PBEsol gives V₂MoMn [F4̄3m] an elastic constant C44 of 74.46 GPa, a Poisson's ratio (Hill) of 0.325, a polycrystalline longitudinal elastic wave velocity vl of 6.793 km s⁻¹, a transverse wave speed cT in a polycrystalline solid of 3.459 km s⁻¹ and an elastic Debye temperature θD of 494.0 K.
LDA gives BN (boron nitride) [P6̄m2] (uniaxially strained by +1% along [0001]) a mean atomic volume of 9 Å^3/atom. In experiments on unstrained BN (F-43m), the volume is 5.91 Å³/atom (diffraction).
r2SCAN predicts that TiNbAlC [P6̄m2] has an e-ph resistivity at 300 K (I ∥ ab) of 19.17 μΩ·cm, a 300 K lattice-scattering resistivity along c of 39.06 μΩ·cm, an EPC constant λ of 0.226 and an electronic mean free path ℓ at 300 K of 9.758 nm. When TiNbAlC (P63/mmc) is measured, the resistivity is 78 μΩ cm (300 K).
PBEsol gives Pd₃Al [P6₃/mmc] a lowest Γ-point phonon frequency excluding acoustic modes (imaginary reported as negative) of -82.17 cm-1.
PBEsol predicts that Na₂Ga₂O₂SSe [Pm] has a harmonic average of the effective mass of holes over crystal directions of 0.677 m_0.
HSE06 gives CdHg₅S₂Se₄ [P1] (biaxially strained by -0.5% in the (001) plane) a theoretical minimum vertical band gap of 0.251 eV.
SevenNet-l3i5 (machine-learned potential) predicts that Hf₄SnPbAs₆ [I4̄2m] (+1.6% (100) biaxial strain, out-of-plane dimension fixed) has a lowest Γ-point phonon frequency excluding acoustic modes (imaginary reported as negative) of 26.64 cm-1.
HSE06 gives MgZrRuRh [F4̄3m] a mean atomic volume of 16 Å^3/atom.
PET-OMat-S (machine-learned potential) gives Cu₃AsSe₄ [P4̄3m] a Poisson's ratio (Hill) of 0.380, a polycrystalline longitudinal elastic wave velocity vl of 3.979 km s⁻¹, a transverse wave speed cT in a polycrystalline solid of 1.749 km s⁻¹ and an elastic Debye temperature θD of 209.4 K. In experiments on Cu3AsSe4 (I-42m), the longitudinal speed of sound is 3.5 km/s (298 K, ultrasound) and the transverse speed of sound is 2.1 km/s (298 K, ultrasound). In experiments on Cu3AsSe4 (sphalerite, F-43m), the Debye temperature is 169 K.
PBEsol gives Ta₃Mo₃Sb₂ [R32] (in the V₃Mo₃Sb₂ lattice) a room-temperature resistivity of 18 μΩ·cm.
PET-OMat-S (machine-learned potential) predicts that Ta₃GeAs₅ [C2] has a bulk modulus of 143 GPa.
LDA predicts that TaNb₅C₃ [Cm] (remark: doubtful: it includes the strain energy of another functional's geometry) has an alloy formation enthalpy from the P3̄1m parent compounds Nb₂C and Ta₂C of -0.637 meV per atom.
HSE06 gives BaSrAu₂ [P4/mmm] a mean atomic volume of 30 Å^3/atom.
r2SCAN gives YAl3N4 [R3m] a theoretical Eg of 3.1 eV.
SCAN predicts that Cs2Na2SeTe [P4mm] has an E_f of -1.2 eV per atom.
PBEsol predicts that LaLuO₃ (lanthanum lutetium oxide) [P3m1] has an elastic constant C13 of 90.31 GPa, an elastic constant C33 of 154.0 GPa, an elastic constant C44 of 70.67 GPa, a Poisson's ratio (Hill) of 0.394, a polycrystalline longitudinal elastic wave velocity vl of 4.582 km s⁻¹ and a transverse wave speed cT in a polycrystalline solid of 1.921 km s⁻¹.